Simulation summary

Task: estimate the DFT (PBE) result for SrTiO₃ (space group Amm2, orthorhombic) (pressure: 3 GPa).
Answer: V/N 12.0 Å³/atom
When SrTiO3 (Pm-3m) at ambient pressure is measured, the volume is 11.91 Å³/atom (diffraction).

Task: estimate the optB88-vdW result for In (space group Im-3m).
Answer: V/N 28.4 Å³/atom
Measurements on In (I4/mmm) find a volume of 25.49 Å³/atom (diffraction).

Task: estimate the DFT (PBEsol) result for TaSiC₂ (space group P6₃mc, hexagonal) (+1.5% (0001) biaxial strain).
Answer: V/N 12.4 Å³/atom

Task: estimate the DFT (PBE) result for WPdGe₂ (space group P2₁, monoclinic).
Answer: V/N 15.8 Å³/atom

Task: estimate the DFT (PBEsol) result for CdMg₃S₂Se₂ (space group Cmm2, orthorhombic) (-0.75% (001) biaxial strain).
Answer: V/N 24.7 Å³/atom

Q: What does DFT (PBEsol) give for ZnSiO₃ (space group R32, rhombohedral) (ε_[0001] = -1%, uniaxial)?
A: The V/N is 8.9 Å³/atom.
In the lab, unstrained ZnSiO3 (C2/c) shows a volume of 11.05 Å³/atom (diffraction).

Task: estimate the DFT (r2SCAN) result for defect chalcopyrite CdAl2S4 (space group I-4) (+2.4% biaxial strain in the (110) plane).
Answer: V/N 23.4 Å³/atom
When unstrained CdAl2S4 (I-4) is measured, the volume is 22.82 Å³/atom (diffraction).

Q: What does SevenNet-l3i5 (machine-learned potential) give for Li2InSn (space group Fm-3m)?
A: The V/N is 20.1 Å³/atom.

Q: What does PET-MAD-S 1.6 (machine-learned potential) give for PbZnSSe (space group P3m1)?
A: The V/N is 28.1 Å³/atom.

Q: What does MACE-MPA-0+D3(BJ) (machine-learned potential) give for Mo₄SSeTe₆ (space group Pm, monoclinic) (ε_[010] = -1%, uniaxial)?
A: The V/N is 23.1 Å³/atom.

Q: What does DFT (PBE) give for zinc-blende CdTe (+0.5% (110) biaxial strain)?
A: The V/N is 36.6 Å³/atom.
In experiments on unstrained CdTe (F-43m), the volume is 34.01 Å³/atom (diffraction).

Q: What does SCAN give for In₂AlAs₂Sb (space group P3m1, trigonal) (pressure: 4 GPa)?
A: The V/N is 26.5 Å³/atom.